| Compound | Space group | System | Functional | Pourbaix decomposition energy at pH 7 and 1.23 V [eV atom⁻¹] | Atomic fraction lost to dissolution or gas evolution at pH 7 and 1.23 V (excluding O and H) [%] | Volume ratio of oxygen-containing solid products to the parent phase at pH 7 and 1.23 V |
|---|---|---|---|---|---|---|
| La8Ti7TcSb8O48 | P312, no. 149 | pH: 7 | a Pourbaix diagram (r2SCAN, with tabulated energies of ions and oxides) | 0.03 | 12 | 0.8 |
| BaLaAlTiO6 | P4/nmm | pH: 7 | a Pourbaix diagram (r2SCAN, with tabulated energies of ions and oxides) | 0.15 | 50 | 0.7 |
| GdIn11Ge6Te35Se | P1, no. 1 | pH: 7 | a Pourbaix diagram (r2SCAN+rVV10, with tabulated energies of ions and oxides) | 3.94 | 67 | 0.3 |
| AlP | Pbca | pH: 7 | a Pourbaix diagram (r2SCAN, with tabulated energies of ions and oxides) | 7.88 | 25 | 1.4 |
| Zr3Ta2Ga3C | P6_3/mcm, no. 193 | pH: 7 | a Pourbaix diagram (r2SCAN, with tabulated energies of ions and oxides) | 7.38 | 11 | 1.7 |